Simulation summary

Q: What does r2SCAN+U+rVV10 give for CrMn2SbO6 [R3, No. 146]?
A: The largest local moment is 4.16 μ_B, the saturation magnetization is 0.00 T and the energy of the lowest non-ferromagnetic order relative to the ferromagnetic state is -33 meV per magnetic atom.
As measured, CrMn2SbO6 (P21/c) has an ordered moment of 4.8 μB (for Mn, 2 K, neutron powder diffraction).

Q: What does r2SCANh give for Ag4Ga3Cr(SO4)8 [C2/m] (remark: the magnetic order is undecided)?
A: The largest local moment is 2.42 μ_B and the saturation magnetization is 0.06 T.

Task: estimate the r2SCAN meta-GGA result for AlGa2Mn5 [I4/mmm, No. 139].
Answer: largest local moment 3.81 μ_B, saturation magnetization 0.00 T, magnitude of the spin polarisation of the Fermi-level density of states 0.00 % and energy of the lowest non-ferromagnetic order relative to the ferromagnetic state -67 meV per magnetic atom

Q: What does r2SCAN meta-GGA give for CaNiF5 [C2/c]?
A: The largest local moment is 2.15 μ_B, the saturation magnetization is 0.00 T and the energy of the lowest non-ferromagnetic order relative to the ferromagnetic state is -54 meV per magnetic atom.

Q: What does r2SCAN meta-GGA give for HgCo2Y6 [Immm, No. 71]?
A: The largest local moment is 1.13 μ_B, the saturation magnetization is 0.00 T, the magnitude of the spin polarisation of the Fermi-level density of states is 0.00 % and the energy of the lowest non-ferromagnetic order relative to the ferromagnetic state is -21 meV per magnetic atom.

Task: estimate the r2SCAN meta-GGA result for CrInO3 [R-3, No. 148].
Answer: largest local moment 2.44 μ_B, saturation magnetization 0.00 T and energy of the lowest non-ferromagnetic order relative to the ferromagnetic state -2 meV per magnetic atom
Experimentally, CrInO3 (Pnma) has an ordered moment of 2.5 μB (for Cr, at 1.5 K, by neutron diffraction, on a polycrystal).

Task: estimate the r2SCANh result for Ba7Cu16MnO16 [I-42m].
Answer: largest local moment 4.32 μ_B and saturation magnetization 0.09 T

Task: estimate the r2SCAN+U result for Sn15Ni16GeO48 [R3, No. 146].
Answer: largest local moment 1.72 μ_B, saturation magnetization 0.00 T and energy of the lowest non-ferromagnetic order relative to the ferromagnetic state -2 meV per magnetic atom

Q: What does r2SCAN+U give for FeGd3O6 [Cmc2_1, No. 36] (remark: the magnetic order is undecided)?
A: The largest local moment is 6.86 μ_B, the saturation magnetization is 0.75 T and the energy of the lowest non-ferromagnetic order relative to the ferromagnetic state is -13 meV per magnetic atom.

Task: estimate the r2SCAN+rVV10 result for AlMn6Ge [C2/m, No. 12].
Answer: largest local moment 3.54 μ_B, saturation magnetization 0.35 T and magnitude of the spin polarisation of the Fermi-level density of states 78 %

Task: estimate the r2SCAN meta-GGA result for hexagonal GaNiMn [P6_3/mmc, No. 194].
Answer: largest local moment 3.75 μ_B, saturation magnetization 1.19 T, magnitude of the spin polarisation of the Fermi-level density of states 3 % and energy of the lowest non-ferromagnetic order relative to the ferromagnetic state 77 meV per magnetic atom

Task: estimate the r2SCAN+U result for FeCu7Y24O48 [P-1, No. 2] (remark: the magnetic order is undecided).
Answer: largest local moment 2.60 μ_B, saturation magnetization 0.03 T and energy of the lowest non-ferromagnetic order relative to the ferromagnetic state 0.0 meV per magnetic atom